## CdK₂Ge₂F₁₂ [No. 81], gap: G0W0, wavelength: 193, thickness: 500
r²SCAN with independent particles and G0W0's gap, at long wavelengths results
index of refraction n(λ → ∞) at the independent-particle level: 1.36
long-wavelength birefringence in the independent-particle approximation: 0.002

## AsTeI [No. 156], start: r²SCAN
G₀W₀@r²SCAN results
smallest vertical quasi-particle gap at the G₀W₀ level with an r²SCAN reference: 1.55 eV
energy of the minimum direct gap above Eg in r²SCAN-based G₀W₀: 0.10 eV

## Rb2TlCl3 [P-3m1]
r²SCAN results
high-frequency dielectric constant: 3.29

## AlPtMn₂ [No. 139]
r²SCAN results
total magnetic moment per atom: 0.00 Bohr magnetons per atom

## HfCu₄S₃ [No. 215]
HSE results
calculated VBM–CBM gap: 0.90 eV

## GaInS₃ [No. 160]
r²SCAN+rVV10 results
theoretical density: 4.25 g/cm³
decomposition energy ΔEd (compound minus competing phases): 21 meV/atom
energy of cohesion: 3.76 eV/atom

## wurtzite magnesium sulfide [No. 186]
HSE results
calculated VBM–CBM gap: 4.54 eV

## 2H-tantalum ditelluride
r²SCAN+rVV10 results
largest atomic magnetic moment: 0.45 Bohr magnetons
magnetisation μ0M: 0.00 T
spin polarization ratio at the Fermi energy (absolute value): 0.0 %
energy advantage of parallel spin alignment over the best alternative arrangement: -12 meV per magnetic atom

## SnCd₂K₂P [No. 99]
r²SCAN results
remark: the magnetic order is undecided
total magnetic moment per atom: 0.00 Bohr magnetons per atom

## Cs₂SeBr₂Cl₄ [No. 139]
DD-r²SCANH with spin-orbit coupling results
calculated VBM–CBM gap: 3.53 eV

## AcB₂C₂ [No. 127]
GGA-PBEsol results
thermal pressure coefficient at 300 K (PBEsol): 2.08 MPa/K
absolute value of the average CLTE at 300 K, calculated with PBEsol: 4.7 ppm/K

## Cs2Tl2V2O7 [P-3m1]
HSE results
calculated VBM–CBM gap: 3.47 eV

## TiTl₂Cl₆ [No. 225], temperature: 600, doping: 21
scattering in proportion to the density of states in r²SCAN results
Seebeck coefficient at 600 K and an electron concentration of 10²¹ cm⁻³ with a scattering rate proportional to the density of states: -131 μV K⁻¹
S (p-type, 10²¹ cm⁻³, 600 K, 1/τ ∝ DOS): 66 μV K⁻¹

## AgBaO₂ [No. 131]
r²SCAN, for the best-conducting or the mean polarisation results
lowest plasmon energy ħω_p (highest-conductivity or averaged polarization): 19.96 eV

## Pb₂CuMg₆ [No. 189]
r²SCAN results
ΔEf: -0.10 eV/atom

## LuScB₂O₆ [No. 13]
r²SCAN results
ΔEf: -3.29 eV/atom

## Sn₂Zn₁₇PbS₁₇ [No. 156]
r²SCAN results
cell volume per atom: 20.7 Å3/atom

## CaNbO3(OH) [Pca21]
HSE results
calculated direct gap Eg^dir: 4.82 eV

## Ba3NbSbAs2O [Pnma]
HSE results
calculated direct gap Eg^dir: 1.52 eV

## AlPt₂SbO₈ [No. 44]
r²SCAN results
calculated VBM–CBM gap: 1.11 eV

## ZnBa₂S₃ [No. 62]
r²SCAN results
cell volume per atom: 26.9 Å3/atom
observed: volume 26.74 Å³/atom (diffraction)

## Hg3Zn4 [R-3m]
r²SCAN results
cell volume per atom: 20.2 Å3/atom

## cinnabar-type mercury selenide
HSE results
calculated VBM–CBM gap: 1.25 eV
observed: HgSe (F-43m): band gap 0.0 eV (zero-gap material)

## lanthanum diarsenide (LaAs₂) [No. 9]
r²SCAN+rVV10 results
cell volume per atom: 25.2 Å3/atom
observed: volume 24.90 Å³/atom (295 K, diffraction)

## barium sulfide (BaS) [No. 194]
r²SCAN results
electron density-of-states effective mass: 1.38 m_e
minimum directional electron effective mass: 0.44 m_e
m*e along the heaviest axis: 0.74 m_e
vertical energy gap from the conduction band edge to the next band up: 2.18 eV
hole density-of-states effective mass: 0.84 m_e
mh* along the lightest direction: 0.26 m_e

## PtPb2 [I4/mcm]
r²SCAN results
theoretical density: 14.15 g/cm³
decomposition energy ΔEd (compound minus competing phases): 61 meV/atom
energy of cohesion: 3.94 eV/atom
density of states at the Fermi energy: 0.48 per eV per atom

## Ti₂Pb₃Br₄ [No. 164]
r²SCAN, for the best-conducting or the mean polarisation results
lowest plasmon energy ħω_p (highest-conductivity or averaged polarization): 4.43 eV

## InAg₂Ti₂ [No. 139]
r²SCAN results
theoretical density: 7.84 g/cm³
decomposition energy ΔEd (compound minus competing phases): 47 meV/atom
energy of cohesion: 3.58 eV/atom
density of states at the Fermi energy: 0.57 per eV per atom

## RbHClF [No. 8]
r²SCAN results
theoretical density: 2.34 g/cm³

## BiLaSe₃ [No. 62]
HSE results
calculated direct gap Eg^dir: 1.78 eV

## BaCaSi [Pnma]
HSE results
calculated direct gap Eg^dir: 0.66 eV

## lead tellurite (PbTeO₃) [No. 76]
HSE results
calculated VBM–CBM gap: 3.83 eV